DFT results

Crystal  Symmetry  System  Theory  Result  lab value
GdIr3  R-3m  -  PBEsol  formation energy -0.55 eV/atom  -
InAlPSb  #25  -0.75% biaxial strain in the (010) plane  GLLB-SC  calculated minimum direct band gap 0.672 eV  -
sodium tellurate(IV)  #28  -  HSE06@PBE  calculated band gap 3.62 eV  -
CdZn<sub>2</sub>Te<sub>3</sub>  #20  +0.75% biaxial strain in the (100) plane  PBE  directionally averaged hole effective mass (harmonic mean) 0.173 mₑ; strain energy E<sub>s</sub> 0.479 meV per atom; mean in-plane stress σ<sub>∥</sub> (positive = tensile) 0.380 GPa  -
CsCl-type sodium iodide  -  -  PBEsol  atomic volume 31.7 Å³/atom  NaI (Fm-3m): volume 33.90 Å³/atom (diffraction)
TaV<sub>2</sub>CN<sub>2</sub>  #156  on the lattice of TaNb2CN2  LDA  N(E) within ~0.2 eV of E<sub>F</sub> 0.656 states/eV per atom; highest spin moment of any atom 0.001 μ_B  -
calcium bromide chloride  #10  +1.2% biaxial strain in the (001) plane  MACE-MPA-0 (machine-learned potential)  atomic volume 31.8 Å³/atom  -
ScTaO4  Cmmm  -  PBEsol  transverse sound velocity v<sub>t</sub> of the polycrystalline aggregate 3.747 km/s; θ<sub>D</sub>^el 546.6 K  -